orthorhombic TaCoTe5 (Cmcm) by rVV10 => lowest zone-center optical phonon frequency (negative if imaginary) 30.81 cm-1
trigonal silver indium telluride (P3m1) by PBEsol => mean atomic volume 33.2 Å³ per atom [observed: AgInTe2 (I-42d): volume = 33.02 Å³/atom (diffraction)]
trigonal Cd6S2SeTe3 (P3m1) by GW (G0W0 from HSE06) => computed minimum direct band gap 1.251 eV
hexagonal strontium oxide (P63/mmc) by WC => electron band mass 0.33 m0 [observed: SrO (Fm-3m): electron mass = 0.77 m_e (polaron, Hall mobility)]
rhombohedral Zr5Al2Ge3 (R-3m) by PBEsol => computed band gap 0.00 eV
rhombohedral HfTa3C3Si (R3m) by r2SCAN+SOC (remark: doubtful: it includes the strain energy of another functional's geometry) => formation energy per atom -0.69 eV per atom
monoclinic C6H9InF3NO (P21/c) by SevenNet-l3i5+D3(BJ) (machine-learned potential) (remark: without LO-TO splitting) => highest-frequency Γ mode without LO–TO splitting 3488 cm-1
triclinic Cd2HgZnS4 (P1) by LAK (remark: doubtful: it includes the strain energy of another functional's geometry) => formation energy per atom -0.74 eV per atom
tetragonal CsSrBi (P4/nmm), under 2 GPa by HSEsol => electron band mass 0.18 m0
Mn2Co4AlSi (R-3m) by r2SCAN => B_0 219 GPa
monoclinic CoNi4Cu2 (C2/m) by PBEsol+DMFT => largest screened d-shell local moment in the paramagnetic phase 1.230 μB, largest instantaneous d-shell magnetic moment 1.720 μB, m*/m_band 2.691
AmOBr, sheet by TM (remark: doubtful) => computed band gap 0.00 eV
Sn2Cd2SeTe3 (I4/mmm) by r2SCAN => density of states within about 0.2 eV of the Fermi energy 0.199 states/eV per atom
tetragonal YSc2Pd3 (P4/mmm), (001) plane strained biaxially by +1.6% by HSE06 => computed band gap 0.00 eV
trigonal cobalt chloride (P-3m1) by LDA+U (remark: doubtful: it includes the strain energy of another functional's geometry) => ΔE (vs. R-3m phase) -0.17 meV atom⁻¹
PtCoNi4 (Pmmm) by PBEsol+DMFT => largest screened d-shell local moment in the paramagnetic phase 1.399 μB, largest instantaneous d-shell magnetic moment 1.811 μB, m*/m_band 2.566
TiRuPd2Si5 (P3m1) by PBEsol => density of states within about 0.2 eV of the Fermi energy 0.396 states/eV per atom
rhombohedral RbNdS2 (R-3m), shear strain of +1.5% between the [0001] and [11-20] directions by PBEsol => magnetic moment per atom 0.75 μ_B/atom
hexagonal ScAgGa (P-62m) by PET-OMat-S (machine-learned potential) => B_0 83 GPa
Ir2Co8NiRu (C2) by PBEsol => formation energy per atom 0.06 eV per atom
monoclinic Ti2MoSeTe5 (Cm) by rVV10 => mean atomic volume 26.7 Å³ per atom
Ca3MgZn2N2Sb2 (Pm), on the lattice of Ca3MgZn2N2As2 by HSE06 => computed band gap 0.00 eV
trigonal Mn2Fe3Zn4 (P-3m1), under 12 GPa by PBEsol+DMFT => largest screened d-shell local moment in the paramagnetic phase 2.868 μB, largest instantaneous d-shell magnetic moment 3.157 μB
trigonal V6PdSn (P3) by HSE06 => mean atomic volume 14.1 Å³ per atom
Ti2FeNi9 (P4/mmm) by r2SCAN => density of states within about 0.4 eV of the Fermi energy 0.419 states/eV per atom, degree of spin polarisation around E_F -42.91 %, G_Hill 109.0 GPa, E_Hill 279.3 GPa, elastic modulus C11 310.2 GPa, elastic modulus C12 164.0 GPa
orthorhombic Pt3Ni7 (Amm2) by r2SCAN => formation energy per atom -0.07 eV per atom [observed: Pt0.3Ni0.7 (alloy, Fm-3m): formation enthalpy = -7.811 kJ/mol (298 K, solid solution, from solid Pt and Ni)]
tetragonal InGa4PSb4 (I-4), constrained to the InAl4PSb4 lattice by evGW0@r2SCAN => computed band gap 0.96 eV
trigonal Sn9Si7 (P3m1) by TASK => computed band gap 0.00 eV
Ag2HgSiS2Se2 (Fmm2) by r2SCAN+D3(BJ) (remark: without LO-TO splitting) => highest-frequency Γ mode without LO–TO splitting 487 cm-1
tetragonal In2PSb (P-4m2) by HSEsol => density of states within about 0.2 eV of the Fermi energy 0.341 states/eV per atom, average Fermi velocity 11.14 10⁵ m/s
rhombohedral strontium titanate (R-3c) by HSE06 => lattice constant a 5.508 Å, c 13.48 Å, volumetric mass density 5.160 g/cm3, nearest-neighbor distance averaged over all atoms 2.094 Å [observed: SrTiO3 (tausonite, cubic perovskite, Pm-3m): density = 5.12 g/cm³]
monoclinic K4ThSe4 (C2/m) by SevenNet-l3i5+D3(BJ) (machine-learned potential) => G_Hill 10.93 GPa, E_Hill 28.21 GPa, ν (Hill average) 0.290, polycrystalline longitudinal sound velocity 3.172 km s⁻¹, transverse acoustic velocity v_T in polycrystalline form 1.725 km s⁻¹, elastic Debye temperature θ_D 174.6 K